{"compound": "Bi₂K₂SSc₂", "space_group": "I4/mmm", "method": "rVV10", "atomic volume [Å^3/atom]": 32}
{"compound": "Cs₂Te₃", "space_group": "Cmc2₁", "system": "+2% [100] uniaxial strain, lateral dimensions fixed", "method": "AM05", "hole conductivity effective mass (directional harmonic mean) [m_e]": 1.285}
{"compound": "KSbF6", "space_group": "Fm-3m", "system": "+1.5% uniaxial strain along [001], other dimensions held", "method": "DFT (PBEsol)", "total energy per atom referenced to zero strain [meV per atom]": 0.110, "uniaxial stress (tension positive) [GPa]": 0.538}
{"compound": "GaInRu₄Sc₂", "space_group": "P4/mmm", "method": "r2SCAN meta-GGA", "E_f [eV/atom]": -0.4}
{"compound": "BeHg₂SSe₂", "space_group": "Cmc2₁", "method": "DFT (PBEsol)", "atomic volume [Å^3/atom]": 23}
{"compound": "SrPd2Sn2", "space_group": "P4/nmm", "method": "DFT (PBEsol)", "electronic density of states near the Fermi level (within about 0.2 eV) [states/eV per atom]": 0.486}
{"compound": "C₃MoNbSi", "space_group": "P3m1", "method": "SCAN", "electronic density of states near the Fermi level (within about 0.4 eV) [states/eV per atom]": 0.337}
{"compound": "Ba2ScAgO4", "space_group": "P4/mmm", "method": "r2SCAN meta-GGA", "θD from elastic constants [K]": 320.5}
{"compound": "In3Bi3Se7S", "space_group": "R3m", "system": "+2.25% biaxial strain in the (11-20) plane, other dimensions held", "method": "DFT (PBEsol)", "electronic density of states near the Fermi level (within about 0.4 eV) [states/eV per atom]": 0.252, "total energy per atom referenced to zero strain [meV per atom]": 9.217, "⟨σ∥⟩ (tension positive) [GPa]": 2.148}
{"compound": "Cd₃MgSe₃Te", "space_group": "Pmm2", "method": "r2SCAN meta-GGA", "atomic volume [Å^3/atom]": 24}
{"compound": "C₆Cs₂FeLiN₆", "space_group": "Fm3̄m", "method": "PBEsol+DMFT", "calculated VBM–CBM gap [eV]": 0.5}
{"compound": "AlN₄Ti₄", "space_group": "I4/m", "method": "DFT-LDA", "calculated VBM–CBM gap [eV]": 0.0}
{"compound": "LiRu₂Sc₄", "space_group": "R3̄m", "method": "HISS", "lowest zone-center optical phonon frequency (negative if imaginary) [cm⁻¹]": 95.77}
{"compound": "Al₂AsBa₄Ge₂P", "space_group": "Pm", "method": "LAK", "strong optical absorption onset E_onset at 10 μm⁻¹ [eV]": 0.887, "193 nm extinction coefficient": 1.730}
{"compound": "Ba2ZnMg", "space_group": "Imm2", "method": "HSE12s+SOC", "calculated VBM–CBM gap [eV]": 0.0}
{"compound": "Mg₃MnN₂O", "space_group": "P4/mmm", "method": "DFT (PBEsol)", "atomic volume [Å^3/atom]": 11}
{"compound": "CoPtNi2Si4", "space_group": "I4mm", "system": "-2.4% biaxial strain in the (001) plane", "method": "optB88-vdW", "electronic density of states near the Fermi level (within about 0.2 eV) [states/eV per atom]": 0.361}
{"compound": "SSe₆SnZn₆", "space_group": "R3m", "method": "DFT (PBEsol)", "hole conductivity effective mass (directional harmonic mean) [m_e]": 0.858}
{"compound": "BiLi₅O₅", "space_group": "C2/m", "method": "HSE06 hybrid DFT", "E_f [eV/atom]": -1.7}
{"compound": "Ag₂AlGaSe₄", "space_group": "I4̄", "system": "(001) plane strained biaxially by -1.6%", "method": "HSE06@PBE", "calculated direct band gap [eV]": 1.804}
{"compound": "hexagonal Mn3Sn", "space_group": "P63/mmc", "method": "HSE06 hybrid DFT", "total magnetic moment per atom [μ_B/atom]": 3.2}
{"compound": "Co₄Ni₃Pt", "space_group": "Pmm2", "system": "(010) plane strained biaxially by -2%", "method": "DFT (PBEsol)", "electronic density of states near the Fermi level (within about 0.2 eV) [states/eV per atom]": 1.065, "spin polarisation in the vicinity of the Fermi level [%]": -67.40, "maximum site-projected spin moment [μ_B]": 1.764, "total energy per atom referenced to zero strain [meV per atom]": 9.290, "⟨σ∥⟩ (tension positive) [GPa]": -7.237}
{"compound": "Ba₃SSe₂", "space_group": "P3̄m1", "system": "(112̄0) plane strained biaxially by +2%", "method": "MACE-MPA-0 (machine-learned potential)", "total energy per atom referenced to zero strain [meV per atom]": 6.907, "⟨σ∥⟩ (tension positive) [GPa]": 1.491}
{"compound": "AlBPSb", "space_group": "Pm", "system": "(001) plane strained biaxially by -1%", "method": "HSE06 hybrid DFT", "calculated VBM–CBM gap [eV]": 0.0}
{"compound": "AgCrKO₄", "space_group": "I4̄", "method": "DFT (PBEsol)", "E_f [eV/atom]": -1.5}
{"compound": "C₄Cl₆Ge₂O₄Ru", "space_group": "P2₁/c", "method": "optB88-vdW", "atomic volume [Å^3/atom]": 21, "expt.": "volume 22.58 Å³/atom (diffraction)"}
{"compound": "Cu₃Pt", "space_group": "Pm3̄m", "system": "(110) plane strained biaxially by -2%", "method": "r2SCAN meta-GGA", "remark": "doubtful", "⟨vF⟩ [10⁵ m/s]": 5.831}
{"compound": "O₄PtSe", "space_group": "Cmcm", "method": "evGW@r²SCAN", "calculated direct band gap [eV]": 1.572}
{"compound": "O₆PbSiTe", "space_group": "P6̄c2", "method": "DFT (PBEsol)", "remark": "without LO-TO splitting", "highest-frequency Γ mode without LO–TO splitting [cm⁻¹]": 780}
{"compound": "AlInN₅Y₃", "space_group": "R3m", "method": "DFT-LDA", "average electron effective mass [m_e]": 0.38}
{"compound": "orthorhombic perovskite MoO₃Sr", "space_group": "Imma", "system": "(001) plane strained biaxially by -0.8%", "method": "HSE06 hybrid DFT", "remark": "doubtful", "atomic volume [Å^3/atom]": 12}
{"compound": "As₂BrClSr₄", "space_group": "P1̄", "system": "P2/m ordered phase", "method": "CAM-B3LYP", "calculated VBM–CBM gap [eV]": 4.6}